hexagonal BaPbSe6V2 (P-6m2) / PBEsol / electronic DOS in a window of about ±0.2 eV centered on the Fermi energy: 0.784 states/eV per atom / spin polarization around the Fermi energy: 71.76 % / largest local magnetic moment (spin contribution): 1.089 Bohr magnetons
monoclinic Na3O13V6 (C2/m) / PBE+U / magnetic moment per atom: 0.3 μ_B/atom
orthorhombic Mo3S8Sn (Imm2) / PBE+D3(BJ) / mean atomic volume: 19 Å³/atom
monoclinic AgCuNi2Sn4 (P2/m) / PBEsol / mean atomic volume: 18 Å³/atom
L12 Pd3Sc / r2SCAN+rVV10 / electronic DOS in a window of about ±0.2 eV centered on the Fermi energy: 0.591 states/eV per atom / average electron speed at the Fermi level: 3.974 10⁵ m/s
Bi2GeSe2Te2, 2D sheet / PBEsol (remark: doubtful) / E_vac − E_CBM: 4.6 eV
CdPbSe2 (P-4m2) / PBE / heat of formation: -0.5 eV/atom
Sc5Al2N7 (C2/m), -0.5% biaxial strain in the (001) plane / PET-OMat-S (machine-learned potential) / mean atomic volume: 11 Å³/atom
cubic O6Sr2TiZr (Fm-3m), +1% uniaxial strain along [111] / PBE / theoretical min. direct gap: 2.480 eV
orthorhombic HfMo2TiW2 (Imm2), +2% biaxial strain in the (001) plane / AM05 / theoretical band gap Eg: 0.0 eV
orthorhombic O6Si2Sn (C222) / PBE (remark: doubtful) / harmonic mean of the directional hole effective masses: 1.884 m0
rhombohedral GaInN2 (R-3m) / PBEsol / density: 8.050 g/cc / avg. NN distance rNN: 2.188 angstrom / unit cell dimension a: 3.136 angstrom / unit-cell parameter c: 15.44 angstrom / mean bond length between the Ga site and its 6 nearest neighbours: 2.152 angstrom
Ba3Zr2SnO9 (P4/mmm) / MACE-MPA-0+D3(BJ) (machine-learned potential) / bulk elastic modulus: 149 GPa
monoclinic Pb6S5Se (C2/m), +0.75% biaxial strain in the (010) plane / GLLB-SC (remark: doubtful) / harmonic mean of the directional hole effective masses: 0.185 m0
Mo2SSe3, 2D sheet, +3% uniaxial strain along a shortest lattice vector, other dimensions held / PBEsol / strain energy: 9.248 meV atom⁻¹ / in-plane uniaxial stress (+ tensile, − compressive): 3.299 N/m
orthorhombic PbSSeZn (Pmm2) / GLLB-SC / electron band mass: 0.34 m0
HgSiSb2 (R3m) / PET-OMAD-S (machine-learned potential) / mean atomic volume: 30 Å³/atom
tetragonal Al5CuNbTi (P4/mmm) / PET-MAD-S 1.6 (machine-learned potential) / heat of formation: -0.3 eV/atom
tetragonal AgTe2Y (P-42_1m), +2% uniaxial strain along [110] / GLLB-SC / theoretical band gap Eg: 1.5 eV
GeP, 2D sheet, +1.5% biaxial strain in its plane / HSE06 / E_vac − E_CBM: 3.7 eV
monoclinic Mn3O9Sn2 (Cc) / PBE+U / largest local magnetic moment (spin contribution): 3.820 Bohr magnetons
trigonal CGe6Si5 (P3m1), -0.8% biaxial strain in the (11-20) plane / SevenNet-0 (machine-learned potential) / mean atomic volume: 20 Å³/atom
monoclinic Mn2MoO7Si (Cm) / RPBE / magnetic moment per atom: 0.9 μ_B/atom
rutile GeO2, at 7.5 GPa / PET-OMat-S (machine-learned potential) / mean atomic volume: 9 Å³/atom; vs experiment: GeO2 (P42/mnm) at ambient pressure: volume 9.20 Å³/atom (diffraction)